formula & symmetry & case & theory & remark & result & lab value \\
\hline
Ga3AlN4 & Amm2 & +1% uniaxial strain along [010] & MACE-MPA-0 (machine-learned potential) & - & volume per atom 11 Å³/atom & - \\
Cu3Au-type PtNi$_3$ & - & - & LDA & doubtful & mean Fermi speed 2.202 10⁵ m/s & - \\
CuPt-ordered InGaAs$_2$ & - & - & r²SCAN & - & E − E(P3m1) -10.30 meV per atom & - \\
Co$_2$NiCu & R3m, No. 160 & (10$\bar{1}$0) in-plane biaxial strain of +1.6% & EAM (force field) & - & E$_{strain}$ 4.463 meV per atom; average of the two in-plane principal stresses (tension taken as positive) 3.828 GPa & - \\
2H-SiC & - & +2.4% [1$\bar{1}$00] uniaxial strain & EDIP (force field) & - & volume per atom 11 Å³/atom & unstrained SiC (P63mc): volume = 10.34 Å³/atom (diffraction) \\
GaAlPSb & R3m, No. 160 & - & MACE-MPA-0 (machine-learned potential) & - & G$_{Hill}$ 28.97 GPa; polycrystalline Young's modulus (Hill) 74.77 GPa; C$_{11}$ 101.3 GPa; C$_{12}$ 40.89 GPa; C$_{13}$ 32.83 GPa; C$_{33}$ 119.8 GPa & - \\
ZrIn & Pm-3m & - & GGA-PBEsol & - & DOS within ~0.2 eV of E$_F$ 1.304 states/eV per atom; mean Fermi speed 3.191 10⁵ m/s & - \\
KGdSn$_2$O$_6$ & P4/mmm, No. 123 & - & GGA-PBEsol & - & magnetic moment 0.7 μ_B/atom & - \\
β-GaSe & P63/mmc & -2.25% biaxial strain in the (0001) plane, other dimensions held & GGA-PBE & - & calculated bandgap 1.1 eV & unstrained GaSe (P63/mmc): band gap = 2.0 eV \\
TiFeSb & F-43m & - & GGA-PBE & - & magnetic moment 0.3 μ_B/atom & - \\
LaSnAlTiO6 & F-43m & - & SCAN & - & volume per atom 11 Å³/atom & - \\
FeMoSi$_2$ & P2$_1$, No. 4 & under biaxial strain of +2% in the (001) plane, other dimensions fixed & GGA-PBEsol & - & DOS within ~0.2 eV of E$_F$ 0.806 states/eV per atom; spin polarisation of the electronic states near the Fermi level 3.75 %; largest local magnetic moment (spin contribution) 0.533 μB; E$_{strain}$ 14.32 meV per atom; average of the two in-plane principal stresses (tension taken as positive) 8.856 GPa & - \\
SiAl$_7$ & P4/mmm, No. 123 & - & GGA-PBEsol & - & lattice parameter along the a axis 5.742 Å; c-axis length 3.860 Å; crystallographic density D$_x$ 2.831 g/cm3; average distance from each atom to its closest neighbor 2.794 Å & - \\
Co & Fm$\bar{3}$m, No. 225 & - & GGA-PBEsol & - & magnetic moment 1.6 μ_B/atom & saturation moment per atom = 1.7 μB (close-packed cubic) \\
HfZrMoN$_3$ & P3m1, No. 156 & - & r2SCAN+rVV10 & doubtful: it includes the strain energy of another functional's geometry & heat of formation -1.5 eV per atom & - \\
Ag2CuIn3Sn2 & Pm & - & LAK & doubtful: it includes the strain energy of another functional's geometry & heat of formation 0.2 eV per atom & - \\